First-principles data

Formula & Space group & System & measured & Method & Result \\
\hline
LaNbReO6 & #12 & - & - & DFT (r2SCAN) & volume 13.6 Å³ per atom \\
Co9H & #166 & - & - & DFT (r2SCAN) & volume 9.9 Å³ per atom \\
γ-Sr2GeSe4 & - & - & - & r2SCAN+rVV10 & energy given off on taking up O2 5.17 eV per molecule; mass that the first step takes up as O2 1.4 % \\
SrRh2Si2 & I4/mmm & no spin & - & DFT (r2SCAN) & calculated band gap 0.00 eV \\
Al2ReO3(CN)3 & #146 & - & - & DFT (r2SCAN) & magnetic moment 0.00 μB per atom \\
KMnTe2 & #119 & - & - & hybrid DFT (HSE06) & calculated band gap 0.00 eV \\
tellurantimony (Sb2Te3) & - & - & band gap = 0.28 eV & r2SCAN+D4 & calculated band gap 0.36 eV \\
TiCu2 & #139 & - & - & DFT (r2SCAN) & magnetic moment 0.00 μB per atom \\
Ba3TiTc2O9 & #194 & - & - & r2SCAN linear response, mean field & mean-field Néel temperature by linear response 647 K \\
CsHgCl3 & C2/c & - & CsHgCl3 (P21/c): volume = 31.11 Å³/atom (diffraction) & r2SCAN+rVV10 & volume 30.6 Å³ per atom \\
Tl2Cu2SnSe4 & Ibam & - & - & hybrid DFT (HSE06) & calculated band gap 0.28 eV \\
Cs2Fe2O3Se & #186 & - & - & DFT (r2SCAN) & magnetic moment 0.00 μB per atom \\
C3H7O3Br & #1 & - & - & r2SCAN+rVV10 & volume 10.7 Å³ per atom \\
U5IrBi3 & #193 & - & - & DFT-PBE & largest atomic moment 2.65 μB; magnetisation 0.73 T; size of the spin polarisation at Fermi level 69 %; lead of parallel spins over the best other order 42 meV per magnetic atom \\
TiSCl & #59 & - & - & HSE06+D3 & calculated band gap 1.29 eV \\
TlHg2AuO4 & #2 & - & - & rev-vdW-DF2 & magnetic moment 0.00 μB per atom \\
MgPtF6 & #148 & - & - & DFT (r2SCAN) & bulk modulus 37 GPa \\
B2 ScPt & Pm-3m & - & - & DFT (r2SCAN) & shear modulus 43 GPa; Young's modulus 118 GPa \\
CsTlBe2V2O8 & #164 & - & - & r2SCAN+rVV10 & formation energy -2.52 eV per atom \\
Rb3NiO2 & #136 & - & - & DFT (r2SCAN) & volume 24.0 Å³ per atom \\
NiMnCr2O6 & R3 & - & - & r2SCAN+U & density 5.42 g/cm³; energy above competing phases 18 meV/atom \\
RbAlSbCl7 & #9 & - & - & DFT-PBE & volume 38.4 Å³ per atom \\
BaMo2O4 & #11 & - & - & r2SCAN+U & formation energy -2.29 eV per atom \\
WSF4 & #107 & - & - & r2SCAN+U+rVV10 & density 4.54 g/cm³; energy above competing phases 98 meV/atom \\
RbRu2O4F3 & #5 & - & - & r2SCAN+rVV10 & formation energy -1.68 eV per atom \\
Bi2O2Se & #139 & - & formation enthalpy = -438 kJ/mol (give or take 0.035, at 298 K, from decomposition pressures) & r2SCAN+D4 & formation energy -1.10 eV per atom \\
LiP & #33 & - & - & hybrid DFT (HSE06) & calculated least direct gap 1.86 eV \\
TlGeTe2 & #12 & - & - & r2SCAN+rVV10 & density 6.38 g/cm³; energy above competing phases 44 meV/atom; cohesive energy 3.01 eV/atom; states at Fermi level 0.03 per eV per atom \\
BiTh3Se4Cl & #6 & - & - & HSEsol & formation energy -1.78 eV per atom \\
Na3ThCl7 & #186 & start: r²SCAN & - & G0W0@r2SCAN & least direct gap by G0W0 from r2SCAN 7.49 eV; excess of the least direct gap over the band gap by G0W0 from r2SCAN 0.07 eV \\
Ni3SiSe & P21/m & compare: mixture & - & RPBE against the same mixture & energy in RPBE above the mixture of its competing phases 31 meV per atom \\
NaVO3 & #99 & - & NaVO3 (C2/c): band gap = 3.1 eV (powder, 295 K, diffuse reflectance) & hybrid DFT (HSE06) & calculated least direct gap 2.31 eV \\